First-principles data

CdSSe₄ (Pmn2₁) by MACE-MPA-0+D3(BJ) (machine-learned potential) -> mean atomic volume 31.3 Å³/atom
Ba₂SrCr₂O₆ (I4/mmm) by r²SCAN -> highest spin magnetic moment among all atomic sites 2.830 μB
Hg₄CdTe₅ (Imm2) by MACE-MPA-0+D3(BJ) (machine-learned potential) -> incompressibility 39 GPa
Mg₂SSe (P3m1), uniaxially strained by -1% along [0001] by GGA-PBEsol -> static ε_r 7.1
Mn2InB2 (Cmmm) by SevenNet-l3i5 (machine-learned potential) -> incompressibility 160 GPa
15R-ZnS, P = 9 GPa by GGA-PBEsol -> lowest zone-center optical phonon frequency (negative if imaginary) 43.21 1/cm, relative permittivity ε_r (electronic contribution, averaged over directions) 6.093, static refractive index n(0) averaged over directions 2.469, birefringence (n_e − n_o) 0.015 [measured: ZnS (F-43m) at ambient pressure: refractive index = 2.364 (at 600 nm, minimum deviation in a prism); ZnS (wurtzite, P63mc) at ambient pressure: size of the birefringence = 0.02; ZnS (zinc blende, F-43m) at ambient pressure: electronic permittivity = 5.1]
spinel Sn₃N₄ (Fd3̄m) by r²SCAN -> mean atomic volume 13.2 Å³/atom
HfZrSn₂Se₈, 2D form, +3% in-plane biaxial strain by LDA (VWN) (remark: doubtful) -> near-Fermi-level density of states (DOS, window half-width ≈ 0.2 eV) 0.211 states/eV per atom